DFT results

compound & space group & case & functional & remark & result & measured \\
\hline
alpha-V2O5 & Pmmn & - & rVV10 & - & ΔE$_{f}$ -2.44 eV/atom & formation enthalpy -1551 kJ/mol (powder, 298 K, standard enthalpy quoted from the CRC Handbook) \\
MnSnSe$_{4}$ & P2/m, #10 & spin-parallel state & r²SCAN+rVV10 & - & density of states within about 0.4 eV of the Fermi energy 0.241 states/eV per atom; spin polarization near the Fermi level 36.74 %; maximum local spin moment 3.344 Bohr magnetons & - \\
Fe$_{3}$Ru$_{2}$Pt$_{4}$Ni$_{3}$ & P2/m, #10 & - & GGA-PBEsol & not the ground state & density 14.34 g/cm³; average distance from each atom to its closest neighbor 2.579 Å; unit cell dimension a 5.232 Å; lattice constant b 3.746 Å; unit-cell edge length c 8.108 Å; conventional unit-cell parameter β 104.9 ° & - \\
SbAl$_{3}$N$_{2}$P$_{2}$ & P3m1, #156 & - & DFT-LDA & doubtful: it includes the strain energy of another functional's geometry & ΔE$_{f}$ -0.54 eV/atom & - \\
MnPt$_{3}$Se$_{8}$ & C2/m, #12 & - & rev-vdW-DF2 & - & density of states within about 0.4 eV of the Fermi energy 0.358 states/eV per atom; spin polarization near the Fermi level -28.52 %; maximum local spin moment 2.648 Bohr magnetons & - \\
TaRu$_{8}$ & I4/mmm, #139 & +1% uniaxial strain parallel to [001] & GGA-PBEsol & - & density of states within about 0.2 eV of the Fermi energy 1.117 states/eV per atom; E$_{strain}$ 1.322 meV per atom; σ (uniaxial, tension positive) 3.114 GPa & - \\
C$_{6}$H$_{11}$I$_{3}$N$_{2}$O & P2$_{1}$/c, #14 & at p = 2 GPa & DFT-LDA & - & cell volume per atom 11.2 Å³/atom & C6H11I3N2O (P21/c) at ambient pressure: volume 13.64 Å³/atom (150 K, diffraction) \\
ZrSeTe & P3m1, #156 & - & optB88-vdW & - & density of states within about 0.2 eV of the Fermi energy 0.220 states/eV per atom & - \\
SrTlO$_{6}$I & P312, #149 & - & GGA-PBEsol & - & lowest Γ-point phonon frequency excluding acoustic modes (imaginary reported as negative) 58.62 cm⁻¹ & - \\
phosphorus trifluoride (PF$_{3}$) & P6$_{3}$, #173 & at p = 4 GPa & HSE06+D3(BJ) & - & calculated E$_{g}$^dir 7.518 eV & - \\
Ba$_{4}$Pt & Pm$\bar{3}$m, #221 & - & MS-B86bl & - & cell volume per atom 52.8 Å³/atom & - \\
CaFeOTe & Cmcm, #63 & - & r²SCAN & - & effective mass of electrons 1.37 m_e & - \\
Ca$_{2}$Al$_{2}$Te$_{5}$ & P$\bar{3}$m1, #164 & biaxial ε$_{∥}$ = +1.6%, (0001) plane & rev-vdW-DF2 & - & cell volume per atom 33.5 Å³/atom & - \\
Nb$_{6}$AlGa & P$\bar{4}$m2, #115 & - & SevenNet-0 (machine-learned potential) & - & bulk modulus B 164 GPa & - \\
VFeCoGa & P4$_{2}$22, #93 & - & v2-sregTM & - & density of states within about 0.4 eV of the Fermi energy 0.531 states/eV per atom; spin polarization near the Fermi level 57.55 %; maximum local spin moment 1.023 Bohr magnetons & - \\
cadmium oxide (CdO) & P6$_{3}$mc, #186 & at p = 16 GPa & GGA-PBEsol & doubtful & maximum distance from Cd to its first-shell neighbors 2.351 Å & - \\
Sc$_{2}$Bi$_{2}$Sb$_{2}$Se$_{9}$ & Cm, #8 & - & rev-vdW-DF2 & - & reciprocal of the direction-averaged inverse hole effective mass 0.312 m_e & - \\
BaAg$_{2}$IrF$_{8}$ & P2/m, #10 & - & SevenNet-0 (machine-learned potential) & - & polycrystalline shear modulus in the Voigt-Reuss-Hill approximation 6.12 GPa; isotropic Young's modulus in the Voigt–Reuss–Hill (VRH) scheme 17.22 GPa; Poisson's ratio (Voigt–Reuss–Hill average) 0.407; speed of sound (longitudinal, polycrystalline) 2.625 km s⁻¹; v$_{t}$ (polycrystal) 1.038 km s⁻¹; Debye temperature from elastic constants 136.2 K & - \\
SrGa2P2 & P63/mmc & on the lattice of SrAl2P2 & r²SCAN & - & median optical transition energy E$_{med}$ 3.939 eV & - \\
W$_{2}$Ir$_{3}$Ru$_{3}$ & P$\bar{3}$m1, #164 & - & MS1 & - & ΔE$_{f}$ -0.29 eV/atom & - \\
Pb$_{2}$HgS$_{2}$Cl$_{2}$ & C2/m, #12 & - & HSE & - & calculated energy band gap 2.82 eV & - \\
yttrium oxytelluride (Y$_{2}$O$_{2}$Te) & I4/mmm, #139 & - & HSE & - & calculated E$_{g}$^dir 3.053 eV; reciprocal of the direction-averaged inverse hole effective mass 0.413 m_e & - \\
Ti$_{3}$Pt$_{4}$Bi$_{4}$ & I$\bar{4}$2m, #121 & +2% (100) biaxial strain, out-of-plane dimension fixed & PET-OMAD-S (machine-learned potential) & - & E$_{strain}$ 12.66 meV per atom; mean biaxial stress (tension positive) 4.315 GPa & - \\
Ba$_{4}$CaTe$_{5}$ & R$\bar{3}$m, #166 & - & r²SCANh & - & calculated energy band gap 2.36 eV & - \\
α-ThSi2-type lanthanum disilicide & - & - & r²SCAN & without LO-TO splitting & maximum zone-center phonon frequency (no LO-TO splitting) 416 cm⁻¹ & - \\
HfCuPb & Pnma & -2% biaxial strain in the (100) plane & r²SCAN & - & density of states within about 0.4 eV of the Fermi energy 0.493 states/eV per atom; E$_{strain}$ 7.653 meV per atom; mean biaxial stress (tension positive) -3.238 GPa & - \\
Ir$_{3}$Ge & Pm$\bar{3}$m, #221 & - & SevenNet-l3i5 (machine-learned potential) & - & ΔE$_{f}$ -0.03 eV/atom & - \\
Rb$_{2}$GeBr$_{2}$I$_{2}$ & I4/mmm, #139 & +2% (001) biaxial strain, out-of-plane dimension fixed & HSE & - & effective mass of electrons 0.24 m_e & - \\
Ti$_{3}$Sn & Pmmn, #59 & +2% uniaxial strain parallel to [001] & MS-B86bl & - & density of states within about 0.2 eV of the Fermi energy 1.080 states/eV per atom & - \\
AgInBi & R3m, #160 & - & PET-OMAD-S (machine-learned potential) & - & bulk modulus B 61 GPa & - \\
Hf$_{2}$Fe$_{2}$Ir$_{4}$CoNi$_{3}$Ga$_{4}$ & Fmm2, #42 & - & PBEsol+DMFT & - & largest paramagnetic-state d-shell local moment at long times 2.360 Bohr magnetons; instantaneous d-shell moment (maximum over sites) 2.613 Bohr magnetons & - \\
TlICl$_{6}$ & R$\bar{3}$m, #166 & - & HSE & - & calculated energy band gap 2.68 eV & - \\